DFT results

## HgMgTe<sub>6</sub>Zn<sub>4</sub> [Cm]
hybrid DFT (HSE06) results
calculated largest gap near E<sub>F</sub>: 1.659 eV
calculated gap between the highest occupied and lowest unoccupied levels: 1.659 eV

## AgCuS [Cmcm]
hybrid DFT (HSE06) results
calculated largest gap near E<sub>F</sub>: 1.074 eV
calculated gap between the highest occupied and lowest unoccupied levels: 1.074 eV
expt.: AgCuS (room-temperature orthorhombic (beta), Cmc21): band gap = 1.25 eV (powder, 300 K, diffuse reflectance)

## Ag4HgGe2S7 [Cc], Pt substituting for Ag (site 4 of 4), 1 in 8
r2SCAN+D3(BJ)-ATM results
calculated largest gap near E<sub>F</sub>: 0.231 eV
calculated gap between the highest occupied and lowest unoccupied levels: 0.231 eV

## AgAuH<sub>6</sub>Rb<sub>2</sub> [I4/mmm], neutral vacancy on the Rb sublattice (V<sub>Rb</sub>), 40 atoms per supercell
DFT (r2SCAN) results
calculated largest gap near E<sub>F</sub>: 2.282 eV
calculated gap between the highest occupied and lowest unoccupied levels: 0.000 eV

## CdHgTe<sub>8</sub>Zn<sub>6</sub> [Cm]
SG4 results
calculated largest gap near E<sub>F</sub>: 0.576 eV
calculated gap between the highest occupied and lowest unoccupied levels: 0.576 eV

## trirutile Bi<sub>2</sub>MgO<sub>6</sub>, substitutional Sb impurity at the Bi site (Sb<sub>Bi</sub>), 12.5% Sb doping
HISS results
calculated largest gap near E<sub>F</sub>: 2.478 eV
calculated gap between the highest occupied and lowest unoccupied levels: 2.478 eV
expt.: undoped Bi2MgO6 (trirutile, P42/mnm): band gap = 1.61 eV

## inverse spinel In<sub>2</sub>MgO<sub>4</sub> [Imma], substitutional Cu impurity at the Mg site (Cu<sub>Mg</sub>), on 1 of 4 sublattice sites
DD-r2SCANH results
remark: doubtful: the result may owe much to the strain of another method's geometry
calculated largest gap near E<sub>F</sub>: 2.834 eV
calculated gap between the highest occupied and lowest unoccupied levels: 2.834 eV

## NaInP [C2/m], Si substituting for P, 1 in 12
hybrid DFT (HSE06) results
calculated largest gap near E<sub>F</sub>: 0.673 eV
calculated gap between the highest occupied and lowest unoccupied levels: 0.000 eV

## red lead (O<sub>4</sub>Pb<sub>3</sub>), substitutional Cr impurity at the Pb site (Cr<sub>Pb</sub>) (6-fold site), on 1 of 12 sublattice sites
hybrid DFT (HSE06) results
remark: doubtful
calculated largest gap near E<sub>F</sub>: 1.456 eV
expt.: undoped O4Pb3 (red lead, P42/mbc): band gap = 2.14 eV

## GeSi<sub>4</sub> [I-4m2], substitutional As impurity at the Si site (As<sub>Si</sub>) (site 4 of 5), 12.5% As doping
GFN1-xTB (tight binding) results
calculated largest gap near E<sub>F</sub>: 0.322 eV
calculated gap between the highest occupied and lowest unoccupied levels: 0.000 eV
expt.: Si0.8Ge0.2 (alloy, amorphous): optical gap = 1.62 eV (film, hydrogenated (a-Si1-xGex:H), glow discharge)

## Mg2Ag2Ga2Se5I [Cc], far pair
hybrid DFT (HSE06) results
calculated largest gap near E<sub>F</sub>: 1.119 eV
calculated gap between the highest occupied and lowest unoccupied levels: 0.000 eV

## H6AlO4I [C2/c]
hybrid DFT (HSE06) results
calculated largest gap near E<sub>F</sub>: 5.375 eV
calculated gap between the highest occupied and lowest unoccupied levels: 5.375 eV

## Hf<sub>4</sub>Se<sub>9</sub>SnTe [Cm], neutral vacancy on the Se sublattice (V<sub>Se</sub>) (site 9 of 9), 30 atoms per supercell
HSE06+D3(BJ) results
calculated largest gap near E<sub>F</sub>: 0.269 eV
calculated gap between the highest occupied and lowest unoccupied levels: 0.173 eV

## Sn4SeTe3 [Cmmm], neutral Se-on-Te antisite (site 2 of 2), 32-atom cell
revM06 results
remark: doubtful
calculated largest gap near E<sub>F</sub>: 1.176 eV
calculated gap between the highest occupied and lowest unoccupied levels: 1.176 eV

## Mo<sub>3</sub>S<sub>3</sub>Te<sub>5</sub>W [Pm], neutral S on the Te site (S<sub>Te</sub>) (site 2 of 5), 24 atoms per supercell
r2SCAN0 results
calculated largest gap near E<sub>F</sub>: 1.443 eV
calculated gap between the highest occupied and lowest unoccupied levels: 1.443 eV

## Pb<sub>4</sub>SSe<sub>4</sub>Sn [R3m], substitutional P impurity at the S site (P<sub>S</sub>), on 1 of 4 sublattice sites
DFT (r2SCAN) results
calculated largest gap near E<sub>F</sub>: 0.242 eV
calculated gap between the highest occupied and lowest unoccupied levels: 0.000 eV

## F<sub>5</sub>LiTl<sub>4</sub> [I4/m], substitutional Cl impurity at the F site (Cl<sub>F</sub>) (2-fold site), on 1 of 15 sublattice sites
hybrid DFT (HSE06) results
calculated largest gap near E<sub>F</sub>: 3.063 eV
calculated gap between the highest occupied and lowest unoccupied levels: 3.063 eV

## trigonal silver fulminate (AgNCO) [R-3], Zn substituting for Ag, 1 in 6
hybrid DFT (HSE06) results
calculated largest gap near E<sub>F</sub>: 2.053 eV
calculated gap between the highest occupied and lowest unoccupied levels: 0.000 eV

## AlGaPSb [Pm], substitutional Se impurity at the P site (Se<sub>P</sub>) (site 1 of 2), on 1 of 8 sublattice sites
DFT (PBEsol) results
calculated largest gap near E<sub>F</sub>: 0.328 eV
calculated gap between the highest occupied and lowest unoccupied levels: 0.000 eV

## wurtzite CdSe
DD-RSH-CAM results
calculated largest gap near E<sub>F</sub>: 2.058 eV
calculated gap between the highest occupied and lowest unoccupied levels: 2.058 eV
expt.: band gap = 1.74 eV (α, 298 K)

## delafossite CuInO<sub>2</sub>, substitutional Fe impurity at the In site (Fe<sub>In</sub>), on 1 of 7 sublattice sites
hybrid DFT (HSE06) results
calculated largest gap near E<sub>F</sub>: 1.869 eV
calculated gap between the highest occupied and lowest unoccupied levels: 1.869 eV
total magnetic moment per cell: 5 μ_B
maximum atom-resolved spin moment: 4.233 μ_B

## double perovskite Ca<sub>2</sub>O<sub>6</sub>SbSc, substitutional Bi impurity at the Sb site (Bi<sub>Sb</sub>), on 1 of 4 sublattice sites
DFT (r2SCAN) results
calculated largest gap near E<sub>F</sub>: 3.105 eV
calculated gap between the highest occupied and lowest unoccupied levels: 3.105 eV

## Al<sub>3</sub>As<sub>4</sub>Ga<sub>2</sub>P [R3m]
evGW0@PBEsol results
calculated largest gap near E<sub>F</sub>: 1.981 eV
calculated gap between the highest occupied and lowest unoccupied levels: 1.981 eV

## CsGaSe<sub>2</sub> [C2/c], substitutional In impurity at the Ga site (In<sub>Ga</sub>), on 1 of 8 sublattice sites
HISS+SOC results
calculated largest gap near E<sub>F</sub>: 3.817 eV
calculated gap between the highest occupied and lowest unoccupied levels: 3.817 eV

## Bi<sub>2</sub>K<sub>3</sub>Na<sub>3</sub> [P3m1], substitutional Cs impurity at the K site (Cs<sub>K</sub>) (next to 4 Bi, 1 K and 6 Na), on 1 of 12 sublattice sites
r2SCAN+D4 results
calculated largest gap near E<sub>F</sub>: 0.328 eV
calculated gap between the highest occupied and lowest unoccupied levels: 0.328 eV

## CsLiMgS<sub>2</sub> [C2/m]
HSE06+SOC results
calculated largest gap near E<sub>F</sub>: 4.243 eV
calculated gap between the highest occupied and lowest unoccupied levels: 4.243 eV

## InN
HSE12 results
calculated largest gap near E<sub>F</sub>: 1.070 eV
calculated gap between the highest occupied and lowest unoccupied levels: 1.070 eV
expt.: band gap = 0.7 eV (wurtzite, 298 K, approximate)

## Al<sub>3</sub>Ga<sub>4</sub>Sb<sub>7</sub> [P1]
PBE0 results
calculated largest gap near E<sub>F</sub>: 1.871 eV
calculated gap between the highest occupied and lowest unoccupied levels: 1.871 eV

## STe<sub>3</sub>Zn<sub>4</sub> [Amm2], neutral vacancy on the S sublattice (V<sub>S</sub>), 32 atoms per supercell
hybrid DFT (HSE06) results
calculated largest gap near E<sub>F</sub>: 1.828 eV
calculated gap between the highest occupied and lowest unoccupied levels: 1.828 eV

## GeO<sub>4</sub>Ti [P2<sub>1</sub>2<sub>1</sub>2], substitutional Ga impurity at the Ge site (Ga<sub>Ge</sub>), on 1 of 8 sublattice sites
r2SCAN+D3(BJ)+SOC results
calculated largest gap near E<sub>F</sub>: 2.636 eV
calculated gap between the highest occupied and lowest unoccupied levels: 0.000 eV

## zincblende HgS, substitutional O impurity at the S site (O<sub>S</sub>), 6.25% O doping
hybrid DFT (HSE06) results
calculated largest gap near E<sub>F</sub>: 0.224 eV
calculated gap between the highest occupied and lowest unoccupied levels: 0.224 eV
expt.: HgS (F-43m): optical gap = 0.54 eV (film, absorption edge from transmission and reflection)

## BiCs<sub>2</sub>Li [Cmcm], neutral vacancy on the Bi sublattice (V<sub>Bi</sub>), 32 atoms per supercell
PBE0-1/3 results
remark: doubtful
calculated largest gap near E<sub>F</sub>: 1.008 eV
calculated gap between the highest occupied and lowest unoccupied levels: 1.008 eV
total magnetic moment per cell: 1 μ_B